Crystal, Space group, System, Functional, Result, experimental value
PbS3, "Aea2, no. 41", -, G₀W₀@r2SCAN (with r2SCAN's spin-orbit coupling added), calculated least direct gap by G0W0 with spin-orbit coupling 1.82 eV; calculated excess of the least direct gap over the band gap by G0W0 with spin-orbit coupling 0.29 eV, -
wollastonite-1A (calcium metasilicate), -, -, DD-r2SCANH, excess of the least direct gap over the band gap by DD-r2SCANH 0.17 eV, -
CuMgInTe3, "Cm, no. 8", -, "HSE06 with spin-orbit coupling where it matters, at 300 K", density-of-states mass of the holes in HSE06 0.51 mₑ, -
Y4ZnTe3, "R-3m, no. 166", -, r2SCAN+rVV10, shear modulus 30 GPa; Young's modulus 78 GPa, -
HfTa2C2, "Immm, no. 71", dilute O solute, r²SCAN, heat of solution of O on C's site -3.48 eV; heat of solution of O on C's site at saturation 2.34 eV; change of volume by one atom of O on C's site -2.3 Å³, -
Ti4Co4Ge7, "I4/mmm, no. 139", "(100) slab, no spin", r²SCAN, surface energy 1.66 J/m2, -
AgHg2InTe4, "I-42m, no. 121", -, HSE06, calculated least direct gap 0.43 eV; calculated band gap with spin-orbit coupling 0.15 eV, -
Na2PdSe2, "Cmc21, no. 36", -, "the study of doping limits (r2SCAN, against HSE06's band edges)", n-type doping limit below the conduction-band bottom -0.181 eV; p-type doping limit above the valence-band top -0.56 eV, -
Mg16Hf7NbO32, C2/m, -, r²SCAN, shear modulus 63 GPa; Young's modulus 166 GPa, -
Ca3Al2O6, I4/mmm, -, "HSE06 with spin-orbit coupling where it matters, over all directions", mean electron effective mass 0.60 m_e, -
FePtSb4, P2/m, -, r²SCAN, formation energy -0.22 eV/atom, -
YMn4Al8, "I4/mmm, no. 139", -, r²SCAN, shear modulus 83 GPa; Young's modulus 193 GPa, -
Heusler Ni2ZrIn, Fm-3m, -, r2SCAN+rVV10, bulk modulus 159 GPa, -
BiTeS, "P21/c, no. 14", -, r2SCAN+rVV10, shear modulus 17 GPa; Young's modulus 43 GPa, -
CuHg2InS4, "I-4, no. 82", -, r²SCAN, shear modulus 20 GPa; Young's modulus 55 GPa, -
BaMg2Sb2, "P-3m1, no. 164", -, r²SCAN, formation energy -0.97 eV/atom, -
Ti2CBi, "P63/mmc, no. 194", -, r²SCAN, bulk modulus 124 GPa, -
Mn2Ti3O8, P4332, -, r²SCAN, net magnetic moment 0.00 μB/atom, -
Cu7Al, "Fm-3m, no. 225", (100) slab, r²SCAN, surface energy 1.73 J/m2, -
Mo15Os, "Pm-3m, no. 221", -, r²SCAN, volume 15.5 Å³/atom, -
CsAuSnS3, "C2/m, no. 12", -, r²SCAN, electronic permittivity by r2SCAN 4.72, -
LaPt5Ge2, "I4/mmm, no. 139", -, r²SCAN, formation energy -0.52 eV/atom, -
karrooite (MgTi2O5), Cmcm, -, r2SCAN+rVV10, volume 11.3 Å³/atom, volume = 11.37 Å³/atom (diffraction)
Mg3Nb2O8, "C2/m, no. 12", -, a fit to the RPA's screening (on r2SCAN's bands), inverse range of the screening 1.41 Å⁻¹, -